Calculated properties

compound, symmetry, case, theory, result, experiment
Sb2Se2S, R-3m, -, G0W0 with spin-orbit coupling, computed band gap 0.2 eV, "Sb2Se2S (alloy, Pnma): band gap = 1.25 eV (nanostructure, optical absorption)"
Zn2InBi5, Cm, (20-1) surface, r²SCAN+rVV10, surface energy 0.4 J/m2, -
CoCa3C4, C2/m, "neutral vacancy on the C sublattice, C-rich limit", r²SCAN, defect formation energy 1.6 eV, -
Hf4InN3(10-12), P63/mmc, -, r²SCAN, work function 3.2 eV, -